[the RPA on formation and cohesion (on r²SCAN's orbitals)] Ca₈As₅Br (I-4) (remark: from grey As): formation energy by the RPA = -1.41 eV per atom
[the RPA on formation and cohesion (on r²SCAN's orbitals)] MoSi2-type Ti2Zn (I4/mmm) (remark: from hcp Ti): formation energy by the RPA = -0.17 eV per atom
[the RPA on formation and cohesion (on r²SCAN's orbitals)] NiCuAl (P-3m1): formation energy by the RPA = -0.35 eV per atom, cohesive energy by the RPA = 3.93 eV per atom
[the RPA on formation and cohesion (on r²SCAN's orbitals)] V5Si3N (P63/mcm): formation energy by the RPA = -0.69 eV per atom
[the RPA on formation and cohesion (on r²SCAN's orbitals)] Ti₂N (P4/nmm) (remark: from hcp Ti): formation energy by the RPA = -1.26 eV per atom [measured: Ti2N (P42/mnm): formation enthalpy -397.4 kJ/mol (handbook value quoted as experimental)]
[the RPA on formation and cohesion (on r²SCAN's orbitals)] Na2MgBr4 (Cmmm): formation energy by the RPA = -1.83 eV per atom, cohesive energy by the RPA = 2.98 eV per atom
[the RPA on formation and cohesion (on r²SCAN's orbitals)] Zr3Si2 (P4/mbm) (remark: from hcp Zr): formation energy by the RPA = -0.886 eV per atom [measured: formation enthalpy -92 kcal/mol, or -0.798 eV/atom (tetragonal)]
[the RPA on formation and cohesion (on r²SCAN's orbitals)] ordered BeSiAs₀.₅P₁.₅ (C2) (remark: from grey As): formation energy by the RPA = -0.44 eV per atom